First-principles data

Calculations on MnPt2CoB2 [Cm] (+2.4% biaxial strain in the (001) plane) with DFT (PBEsol) yield a volume of 10.8 Å³/atom. With rev-vdW-DF2, we obtain for PbZnS2 [P-6m2] (at 1 GPa) a volume of 26.8 Å³/atom. Calculations on CsRbSr2I6 [P4/mmm] with DFT (PBEsol) yield a volume of 50.8 Å³/atom. Calculations on GeHfO₃ [#221] with DFT (PBEsol) yield a volume of 13.3 Å³/atom. With MACE-MPA-0 (machine-learned potential), we obtain for Sc₃Zn₂InO₈ [#8] a volume of 12.9 Å³/atom. Calculations on HfTiO₄ (hafnium titanate) [#4] (under biaxial strain of -1.6% in the (001) plane) with DFT (PBEsol) yield a maximum distance from Hf to its first-shell neighbors of 2.223 angstrom and an out-of-plane strain ε⊥ for the (001) orientation of 1.391 %. Calculations on RbNa₂NiF₅ [#127] with PBE+U yield a largest local spin magnetic moment μ_spin of 1.780 μB. Calculations on Fe₃Co₁₀Pt [#156] with SevenNet-l3i5 (machine-learned potential) yield a formation energy of 0.08 eV atom⁻¹. With DFT (PBEsol), we obtain for HfWNbC₃ [#164] (pressure: 15 GPa) a computed energy gap of 0.00 eV. With DFT-LDA, we obtain for PbZrO3 [P4mm] a computed minimum direct band gap of 2.441 eV. With DFT (PBEsol), we obtain for SnGeSi₂O₈ [#5] a computed energy gap of 3.38 eV. Calculations on InGaAlP₃ [#156] (-2.25% [11̄00] uniaxial strain) with GFN1-xTB (tight binding) (remark: without LO-TO splitting) yield a highest Γ-point phonon frequency of 391 cm^-1. With HSE06@PBE, we obtain for an ultrathin sheet of MoSe₂ (molybdenum(IV) selenide) (with the lattice vectors of MoS₂) an ionisation energy of 5.27 eV. With r2SCAN meta-GGA, we obtain for Cd₂BeSSe₂ [#119] a harmonic average of the effective mass of holes over crystal directions of 0.346 m₀, an isotropic shear modulus μ (Hill approximation) of 23.24 GPa, a modulus of elasticity (Hill average) of 61.98 GPa, a C11 of 96.40 GPa and a C12 of 31.08 GPa. Calculations on an ultrathin sheet of Bi₂Te₂Se (strained +3% along both in-plane axes) with HSE06@PBE yield a computed energy gap of 1.26 eV. With DFT (PBEsol), we obtain for an ultrathin sheet of SnSTe a mean density of states in a window of roughly ±0.2 eV centred on EF of 0.598 states/eV per atom. Calculations on SnSi₇ [#146] (under biaxial strain of -1.5% in the (112̄0) plane) with PET-OMat-S (machine-learned potential) yield a volume of 19.5 Å³/atom. Calculations on MoRu [#123] with DFT (PBEsol) yield a Debye temperature from elastic wave velocities of 469.7 K. Calculations on CsCl-type LaHg (under biaxial strain of +3% in the (001) plane) with PBEsol+SOC yield a mean density of states in a window of roughly ±0.2 eV centred on EF of 1.322 states/eV per atom, an average Fermi velocity of 3.419 10⁵ m/s and a ⟨σ∥⟩ (tension positive) of 0.977 GPa. Calculations on CoPtPdNi [#65] with SevenNet-l3i5 (machine-learned potential) yield a volume of 13.5 Å³/atom. Calculations on W₂S₃Te [#44] (under biaxial strain of -0.8% in the (010) plane) with MACE-MPA-0+D3(BJ) (machine-learned potential) yield a strain-induced change in total energy of 1.731 meV per atom and a ⟨σ∥⟩ (tension positive) of -1.787 GPa. With DFT (PBEsol), we obtain for MoCrGe₂S₂ [#10] (remark: not the ground state) a ρ of 5.786 g/cc, a mean distance to the closest neighbouring atom of 2.352 angstrom, a unit-cell parameter a of 6.039 angstrom, a unit-cell edge length b of 2.837 angstrom, a lattice constant c of 6.050 angstrom and a ∠(a, c) of the conventional cell of 98.33 °. With rev-vdW-DF2, we obtain for Mo4SSeTe6 [P3m1] (+1.5% uniaxial strain along [11-20]) a volume of 23.9 Å³/atom. With optB86b-vdW, we obtain for RbWP₂F [#123] a volume of 20.0 Å³/atom. Calculations on LuBiTa2Se8 [Cm] with HSE06 hybrid DFT yield a computed minimum direct band gap of 1.287 eV. Calculations on hexagonal cadmium(II) selenide with DFT-LDA yield a volume of 27.0 Å³/atom. In the lab, it shows a volume of 28.05 Å³/atom (diffraction). Calculations on C₅Si [#156] with DFT (PBEsol) yield an effective mass of electrons of 0.42 m₀. Calculations on HfVTi₂O₈ [#65] (-1.6% [100] uniaxial strain) with DFT (PBEsol) (remark: doubtful) yield a mean density of states in a window of roughly ±0.4 eV centred on EF of 0.275 states/eV per atom and a DOS spin polarization near EF of 90.94 %. With PBE+D3, we obtain for CdHgSe₂ [#156] (remark: doubtful) a C44 of 9.74 GPa, a Hill-averaged Poisson ratio of 0.393, a vL (polycrystal) of 3.088 km/s, a shear sound speed (polycrystalline) of 1.298 km/s and a Debye temperature from elastic wave velocities of 141.8 K. With DFT (PBE), we obtain for Li2TaNbO6 [Amm2] (+4.5% biaxial strain in the (100) plane) a unit-cell parameter a of 5.562 angstrom, a unit-cell edge length b of 6.934 angstrom, a lattice constant c of 7.977 angstrom, a ρ of 4.143 g/cc, a mean distance to the closest neighbouring atom of 1.928 angstrom and a minimum distance from Li to its nearest neighbors of 2.034 angstrom. Calculations on BaAu2 [P6/mmm] with PW91 (remark: doubtful) yield a mean density of states in a window of roughly ±0.2 eV centred on EF of 0.301 states/eV per atom and an average Fermi velocity of 7.081 10⁵ m/s. With MACE-MPA-0 (machine-learned potential), we obtain for InTe (indium(II) telluride) [#58] a formation energy of -0.29 eV atom⁻¹. In experiments on InTe (I4/mcm), the formation enthalpy is -17.2 kcal/mol (298 K).